First-principles data

With RPBE against the same mixture, we obtain for PdZrF6 (#148) (compare: mixture) a RPBE energy relative to the mixture of competing phases of -55 meV/atom.

With DFT (r2SCAN), we obtain for Ce3Tl5 (#63) a mean atomic volume of 29.2 Å³/atom.

With r2SCAN+rVV10, we obtain for CsRh2As2 (#139) a formation enthalpy of -0.72 eV atom⁻¹.

With DFT (r2SCAN), we obtain for CaZnNH (#156) a net spin moment of 0.00 μB/atom.

With HSE06+D3, we obtain for Rb3Mn2OsH9 (#166) a mean atomic volume of 14.0 Å³/atom.

With HSEsol, we obtain for stannite Ag2ZnGeS4 a net spin moment of 0.00 μB/atom.

Calculations on Mn3Cr2F12 (#148) with r2SCAN+U yield a largest atom-resolved magnetic moment of 4.24 μB, a J_s of 0.00 T and an E(lowest non-FM order) − E(FM) of -3 meV per magnetic atom.

Calculations on Mg3Hf2Nb2S8 (Cm) with DFT (r2SCAN) yield a mean atomic volume of 17.6 Å³/atom.

With HSEsol, we obtain for rubidium indium diselenide (RbInSe2) (#15) a formation enthalpy of -1.05 eV atom⁻¹.

With r2SCAN+D4, we obtain for SbPO2Cl6 (#12) a density of 2.59 g/cm^3 and a ΔE vs. competing phases of -13 meV/atom.

Calculations on magnesium thioaluminate (MgAl2S4) (#7) with evGW0 from PBE yield a minimum direct band gap (evGW0) of 5.74 eV. As measured, MgAl2S4 (Pnma) has a band gap of 4.14 eV (single crystal, 300 K, optical energy gap).

Calculations on Rb2Mn3F12 (#12) with DFT (PBE) yield a density of 3.15 g/cm^3, a ΔE vs. competing phases of 92 meV/atom and a cohesive energy of the solid of 4.10 eV atom⁻¹.

Calculations on CuC4N3 (C2/c) with r2SCAN+rVV10 (remark: without LO-TO splitting) yield a highest-frequency Γ mode without LO–TO splitting of 2294 1/cm.

With PBEsol+U, of the electrons alone, at long wavelengths, we obtain for LaCoO3 (P-1) an index of refraction (n) of 3.048 and a Δn of 0.384.

Calculations on vanadium oxyhydroxide (VO(OH)) (#198) with r2SCAN+rVV10 yield a mean atomic volume of 7.7 Å³/atom.

Calculations on KAg3Cd(CN)6 (#149) with DFT (r2SCAN) yield a density of 3.10 g/cm^3, a ΔE vs. competing phases of 310 meV/atom and a cohesive energy of the solid of 4.79 eV atom⁻¹.